Compound  Symmetry  System  Functional  Result  expt.
Mg$_{4}$Ag$_{3}$Ge  R$\bar{3}$m  -  rMS-RPBEl  E$_{f}$ -0.23 eV/atom  -
PdRh$_{3}$Ni$_{4}$As$_{2}$P$_{2}$  Fmm2  -  HSE12  calculated VBM–CBM gap 0.00 eV  -
KHBr$_{2}$  I4/mcm  -  BEEF-vdW  B$_{0}$ 12 GPa  -
alpha-SrSiO3  C2/c  +2.4% uniaxial strain along [010]  PET-OMat-S (machine-learned potential)  E$_{strained}$ − E$_{unstrained}$ 2.066 meV/atom; uniaxial stress (+ tensile, − compressive) 1.776 GPa  -
Fr$_{4}$NaAg$_{3}$S$_{4}$  C2/m  at 2 GPa  DFT (PBEsol)  electron effective mass 0.38 m_e  -
In3PAsSb  Pm  -  r2SCAN meta-GGA  a 7.595 angstrom; lattice parameter b 4.371 angstrom; c 10.72 angstrom; volumetric mass density 5.338 g/cm³; nearest-neighbor distance averaged over all atoms 2.629 angstrom; ∠(a, c) of the conventional cell 90.06 °  -
Al2Te2S3  C2/m  on the lattice of Ga2Te2S3  r²SCANh  calculated VBM–CBM gap 1.38 eV  -
Ru4Co2PtNi  Amm2  -  PET-OMat-S (machine-learned potential)  E$_{f}$ 0.12 eV/atom  -
Ca$_{2}$AlNbO$_{6}$  Fm$\bar{3}$m  -  BEEF-vdW  isotropic shear modulus μ (Hill approximation) 102.0 GPa; VRH-averaged elastic modulus E 255.0 GPa; elastic modulus C$_{11}$ 300.6 GPa; elastic modulus C$_{12}$ 105.0 GPa; elastic modulus C$_{44}$ 104.8 GPa  -
Ba$_{2}$BiSbO$_{6}$  R$\bar{3}$  -  DFT (PBEsol)  volume per atom 15.6 Å³ per atom  volume 15.66 Å³/atom (diffraction)
Cs$_{2}$Rh$_{2}$NiS$_{4}$  Cmme  -2.4% biaxial strain in the (001) plane  HSE06 hybrid DFT  volume per atom 24.9 Å³ per atom  -
TiMnPtTl  F-43m  -  PBEsol+DMFT  maximum dynamically screened moment of a d shell in the paramagnetic state 3.403 Bohr magnetons; max. instantaneous d moment 3.554 Bohr magnetons  -